Computed values

At the GGA-PBE level, the (211) surface of B2 YIr (Pm-3m) shows a work function of 3.2 eV. At the r2SCAN meta-GGA level, the (001) facet of Al2Ir2Sr (I4/mmm) shows a work function of 2.2 eV. At the r2SCAN+rVV10 level, the (10-12) facet of BaBiCu (P63/mmc) shows a work function of 3.2 eV. According to r2SCAN meta-GGA, the (112) facet of Al2Ir4PtZr (P4/mmm) has a work function of 5.0 eV. At the r2SCAN+rVV10 level, the (110) facet of HfMoTc2 (Fm-3m) shows a work function of 4.6 eV. According to r2SCAN meta-GGA, the (100) surface of PaSb (Fm-3m) has a work function of 3.5 eV. At the GGA-PBE level, the (110) facet of La2Os (Pnnm) shows a work function of 2.6 eV. According to GGA-PBE, the (111) facet of LuRu (Pm-3m) has a work function of 3.7 eV. At the r2SCAN meta-GGA level, the (010) surface of NiSi2 (Pnnm) (no spin) shows a work function of 4.5 eV. Measurements on NiSi2 (Fm-3m) find a work function of 5.03 eV. At the r2SCAN meta-GGA level, the (10-12) facet of CaMgSi (P63/mmc) shows a work function of 3.0 eV. According to r2SCAN+rVV10, the (101) facet of CaGeNi (Pnma) (no spin) has a work function of 2.6 eV. According to r2SCAN+rVV10, the (0001) facet of BiHgK (P63/mmc) has a work function of 2.1 eV. According to r2SCAN meta-GGA, the (112) facet of B2CLaPt2 (I4/mmm) has a work function of 3.7 eV. According to r2SCAN+rVV10, the (001) surface of Hf2SnSb3 (P-4m2) has a work function of 5.0 eV. According to GGA-PBE, the (110) facet of BaPdSi3 (I4mm) has a work function of 3.5 eV. At the r2SCAN+rVV10 level, the (010) facet of BaSi (Cmcm) shows a work function of 1.7 eV. At the r2SCAN+rVV10 level, the (010) facet of BSTa3 (Cmcm) shows a work function of 3.9 eV. At the r2SCAN meta-GGA level, the (001) surface of IrPtSi3 (Pnma) shows a work function of 4.9 eV. At the r2SCAN meta-GGA level, the (011) surface of ReOs (Pmma) shows a work function of 4.8 eV. According to r2SCAN meta-GGA, the (10-12) facet of AlLa3Mg3Ni2 (P-62m) (no spin) has a work function of 3.1 eV. According to r2SCAN meta-GGA, the (010) facet of PPd4 (Cmmm) has a work function of 5.0 eV. At the r2SCAN meta-GGA level, the (110) facet of tetra-auricupride (AuCu) shows a work function of 4.9 eV. At the GGA-PBE level, the (111) facet of B2 RuSc shows a work function of 3.8 eV. According to r2SCAN+rVV10, the (11-20) facet of In3Pt2 (P-3m1) has a work function of 4.7 eV. According to GGA-PBE, the (10-10) facet of IrSi (P63/mmc) has a work function of 4.8 eV. Experiment gives IrSi (Pnma) a work function of 5.08 eV (photoemission in UHV). According to GGA-PBE, the (331) facet of STl (Fm-3m) has a work function of 4.4 eV. According to r2SCAN meta-GGA, the (001) surface of tetragonal WSi2 (I4/mmm) has a work function of 4.6 eV. In the lab, WSi2 (I4/mmm) shows a work function of 4.62 eV. According to r2SCAN meta-GGA, the (10-1) surface of LaRh3B2 (C2/m) has a work function of 3.8 eV. According to GGA-PBE, the (110) facet of AgY (Pm-3m) has a work function of 3.3 eV. At the r2SCAN meta-GGA level, the (331) facet of Heusler Fe2SiTi (no spin) shows a work function of 4.1 eV. At the GGA-PBE level, the (110) surface of LaCu (Pm-3m) shows a work function of 2.8 eV. According to GGA-PBE, the (110) facet of CuPd2Sb (Fm-3m) has a work function of 4.7 eV.